{"formula": "Ag3Co3Se5S", "sg": "Cm", "xc": "B3PW91", "theoretical band gap [eV]": 0.94}
{"formula": "WRu2Si", "sg": "P4/mmm", "xc": "DFT (LDA)", "V/N [Å^3/atom]": 13.2}
{"formula": "LuWN3", "sg": "R3c", "xc": "DFT (r2SCAN)", "static ε_r": 54.5}
{"formula": "Sr2CoCu", "sg": "R3m", "xc": "MACE-MPA-0 (machine-learned potential)", "remark": "without LO-TO splitting", "highest optical phonon frequency at Γ [cm⁻¹]": 210}
{"formula": "La2Fe2Al2C", "sg": "C2/m", "case": "(001) in-plane biaxial strain of -0.8%", "xc": "DFT (r2SCAN)", "cell parameter a [Å]": 11.24, "lattice parameter b [Å]": 4.139, "c-axis length [Å]": 7.472, "crystal density [g cm⁻³]": 5.734, "mean NN distance [Å]": 2.222, "minimum distance from Al to its nearest neighbors [Å]": 2.387}
{"formula": "Cs2Pd2CoS4", "sg": "Fmmm", "xc": "hybrid DFT (HSE06)", "cell parameter a [Å]": 6.341, "lattice parameter b [Å]": 10.27, "c-axis length [Å]": 14.86, "crystal density [g cm⁻³]": 4.572, "mean NN distance [Å]": 2.559, "mean separation ⟨d⟩ between palladium and its 4 closest neighbors [Å]": 2.351}
{"formula": "In3PAs2", "sg": "I-4m2", "xc": "DFT (r2SCAN)", "cell parameter a [Å]": 4.274, "c-axis length [Å]": 18.10, "crystal density [g cm⁻³]": 5.277, "mean NN distance [Å]": 2.607}
{"formula": "ordered Rb0.5Li0.5TlBr0.5Cl1.5", "sg": "Pm", "xc": "LAK", "electron effective mass m* [m0]": 0.83}
{"formula": "ZnPb2SnTe4", "sg": "P2/m", "xc": "SevenNet-l3i5 (machine-learned potential)", "K_0 [GPa]": 39}
{"formula": "Zr2N", "sg": "Pnnm", "xc": "SevenNet-0 (machine-learned potential)", "ΔH_f [eV atom⁻¹]": -1.25}
{"formula": "Sr2CAs2ClBr", "sg": "Cm", "xc": "DFT (PBEsol)", "directional harmonic mean hole mass ⟨1/m_h*⟩⁻¹ [m0]": 0.587}
{"formula": "Mn2B2Si", "sg": "Cmmm", "case": "-0.8% biaxial strain in the (001) plane", "xc": "DFT (r2SCAN)", "maximum first-shell bond length around silicon [Å]": 2.172, "ε_zz (z normal to the (001) plane) [%]": 0.501}
{"formula": "SnHfSiGeO7", "sg": "P1", "case": "-2.4% uniaxial strain along [001]", "xc": "rev-vdW-DF2", "theoretical smallest direct gap [eV]": 3.076}
{"formula": "ScPt2Zn", "sg": "I4/mmm", "case": "ε = -2.25% along [100], all other strain components zero", "xc": "r2SCAN+SOC", "theoretical band gap [eV]": 0.00}
{"formula": "Ti3InO", "sg": "Pm-3m", "xc": "PBEsol+DMFT", "highest long-lived on-site d-electron moment in the paramagnetic (PM) phase [Bohr magnetons]": 0.461, "largest instantaneous d-shell moment m_inst [Bohr magnetons]": 1.679, "effective mass enhancement": 1.510}
{"formula": "rock-salt scandium nitride", "sg": "Fm-3m", "experiment": "volume 10.94 Å³/atom (diffraction)", "xc": "hybrid DFT (HSE06)", "V/N [Å^3/atom]": 11.3}
{"formula": "zinc-blende cadmium telluride", "experiment": "electron mobility 1100 cm²/(V s) (zincblende), hole mobility 100 cm²/(V s) (zinc blende, approximate)", "xc": "PBEsol on HSE06 bands + spin-orbit coupling", "μ_n (directional avg., T = 300 K) [cm²/Vs]": 1181, "p-type carrier mobility at room temperature (orientational average) [cm²/Vs]": 87.53}
{"formula": "Ga3SbNAs3", "sg": "Amm2", "xc": "DFT (PBEsol)", "lowest zone-centre optic mode frequency (negative when imaginary) [cm⁻¹]": 37.11}
{"formula": "Sr2AgMg", "sg": "P4/mmm", "xc": "DFT (PBEsol)", "ΔH_f [eV atom⁻¹]": -0.13}
{"formula": "W2Nb2CN3", "sg": "Amm2", "xc": "HISS", "theoretical band gap [eV]": 0.00}
{"formula": "Hf3Ru6In2Ga", "sg": "Immm", "xc": "PBEsol+DMFT", "highest long-lived on-site d-electron moment in the paramagnetic (PM) phase [Bohr magnetons]": 0.138, "largest instantaneous d-shell moment m_inst [Bohr magnetons]": 1.459, "effective mass enhancement": 1.145}
{"formula": "Sr2AuP", "sg": "Fm-3m", "xc": "hybrid DFT (HSE06)", "theoretical band gap [eV]": 0.92}
{"formula": "MgPb3S2Se2", "sg": "R-3m", "xc": "DFT (PBEsol)", "remark": "doubtful: the gap is so narrow that the bands may be inverted", "directional harmonic mean hole mass ⟨1/m_h*⟩⁻¹ [m0]": 0.194}
{"formula": "W2Al2S5O3", "sg": "Imm2", "xc": "DFT (PBEsol)", "ω_max(Γ) of the simulation cell [cm⁻¹]": 715.5}
{"formula": "LiBeSb", "sg": "P63mc", "xc": "PET-OMat-S (machine-learned potential)", "mean κ_lat (T = 300 K) [W m⁻¹ K⁻¹]": 11.07, "κ_L (⊥ c, 300 K) [W m⁻¹ K⁻¹]": 9.969, "κ_L,c(300 K) [W m⁻¹ K⁻¹]": 13.27, "mean κ_lat of the monoisotopic crystal at room temperature [W m⁻¹ K⁻¹]": 11.31}
{"formula": "MgPtPd2", "sg": "P4/mmm", "xc": "HSE03", "theoretical band gap [eV]": 0.00}
{"formula": "M'-lutetium tantalate", "experiment": "volume 11.92 Å³/atom (diffraction)", "xc": "DFT (PBEsol)", "V/N [Å^3/atom]": 11.8}
{"formula": "trigonal selenium", "sg": "P3121", "case": "+3% strain applied along the [0001] axis", "xc": "r2SCAN+rVV10", "elastic strain energy [meV per atom]": 4.546, "uniaxial stress σ (positive in tension) [GPa]": 1.868}
{"formula": "BaAuIn3", "sg": "I4mm", "xc": "r2SCAN+rVV10", "DOS within ~0.2 eV of E_F [states/eV per atom]": 0.370}
{"formula": "wurtzite indium phosphide", "sg": "P63mc", "case": "+0.75% strain applied along the [1-100] axis", "experiment": "unstrained InP (F-43m): volume 25.41 Å³/atom (diffraction)", "xc": "hybrid DFT (HSE06)", "V/N [Å^3/atom]": 25.7}
{"formula": "ZrAuAg2", "sg": "Pmm2", "xc": "rMGGAC", "DOS within ~0.2 eV of E_F [states/eV per atom]": 0.603, "average electron speed at the Fermi level [10⁵ m/s]": 4.619}
{"formula": "ZrTi2AgN", "sg": "P4/mmm", "case": "ε = +2% along [110], all other strain components zero", "xc": "PET-OMAD-S (machine-learned potential)", "lowest zone-centre optic mode frequency (negative when imaginary) [cm⁻¹]": 118.4}